| Crystal | Space group | Case | observed | Functional | Remark | Largest on-site spin moment [Bohr magnetons] |
|---|---|---|---|---|---|---|
| MnBi₂Te₄ | #166 | - | ordered moment = 4.04 μB (for Mn, 10 K, neutron powder diffraction) | r2SCAN+rVV10 | - | 4.343 |
| BP | P63/mmc | Si substituting for P, 1 in 18 | - | r²SCAN | - | 0.071 |
| vanadium(III) fluoride (VF₃) | #167 | - | - | PBEsol | - | 1.867 |
| SnGe₂Si₃N₈ | #5 | neutral silicon-site vacancy (site 2 of 2), supercell of 28 atoms | - | r²SCAN | doubtful | 0.582 |
| (112̄0) 2H-barium manganite surface | #194 | t_film = 8.6 Å | - | PBEsol | not the ground state | 2.603 |
| LaYAuCuO₄ | #187 | manganese on the copper site, 1 out of 6 | - | PBEsol | doubtful | 3.125 |
| (010) HfVO₄ surface | #7 | t_film = 14.8 Å | - | PW91 | - | 1.046 |
| SbFeO₃ | #160 | - | - | LDA | - | 3.836 |
| Cs2SnI6 | Fm-3m | neutral Cs vacancy, 36-atom cell | - | r2SCAN+D3(BJ) | - | 0.030 |
| BiI3-type vanadium(III) bromide | - | ultrathin sheet, N = 2 layers | - | LDA+U | - | 2.047 |
| Li₄Nb₃Mn₃Te₂O₁₆ | #8 | - | - | LAK | not the ground state | 4.496 |
| (110) VNiSi surface | #216 | t_film = 3.8 Å | - | PBEsol | - | 0.866 |
| In4Sb3As | P-43m | neutral In vacancy, 32-atom cell | - | PBE0 | - | 0.145 |
| ilmenite-type nickel titanate | - | - | ordered moment = 2.2 μB (trigonal, for Ni, 4.2 K) | PBE | not the ground state | 1.530 |
| Na2MnCl4 | Pbam | - | - | revPBE | - | 4.378 |
| rutile TiO2 | P42/mnm | neutral Ti vacancy, 24-atom cell | - | r²SCAN | doubtful | 0.921 |
| Cr2F5 | C2/c | - | ordered moment = 3.59 μB (for Cr, the larger of two sites', assigned to Cr²⁺, at 2 K, by neutron diffraction, on a powder) | PBEsol+U | - | 3.772 |
| CuIn₂Al₃O₈ | #1 | - | - | PBE | - | 0.088 |
| SnGe5N8 | Pm | neutral Ge vacancy (site 4 of 5), 28-atom cell | - | r²SCAN | doubtful | 0.654 |
| SRO (SrRuO₃) | #74 | - | SrRuO3 (Pnma): ordered moment = 1.4 μB (for Ru, neutron powder diffraction) | HSE03 | - | 1.147 |
| Sr2CoReO6 | I4/m | - | - | PBEsol+U | - | 2.421 |
| half-Heusler GdPtBi | - | - | ordered moment = 7.6 μB (half-Heusler (MgAgAs type), for Gd, 0 K, neutron powder diffraction) | PBE | - | 6.951 |
| MgCdSTe | #156 | copper on the magnesium site, biaxially strained by +1% in the ordered crystal's own (0001) plane, 1 out of 9 | - | PBE | - | 0.226 |
| PbMnCl₂I₂ | #10 | ultrathin sheet, N = 2 layers | - | PBE | - | 4.378 |
| Mn₂CrO₄ | #15 | - | - | LDA | - | 4.534 |
| ZnSiN2 | P3m1 | neutral N vacancy (next to 1 Si), 36-atom cell | - | PBE | - | 0.091 |
| chromium tribromide (CrBr₃) | #148 | - | ordered moment = 2.74 μB (for Cr, extrapolated to 0 K, by neutron diffraction, on a powder) | r2SCAN+rVV10 | - | 3.044 |
| Rb2LiFeF6 | P-3m1 | (11-20) surface, 9.1 Å film | - | PBE | - | 3.908 |
| BaSrTiMnO6 | Pmmm | - | - | PBE | - | 2.696 |
| (0001) hexagonal gadolinium oxide surface | #164 | t_film = 17.3 Å | - | PBEsol | - | 6.878 |
| Co₅O₈ | #216 | - | - | r²SCAN | - | 2.712 |
| Ni₃Cl₅Br | #8 | - | - | vdW-DF2 | - | 1.475 |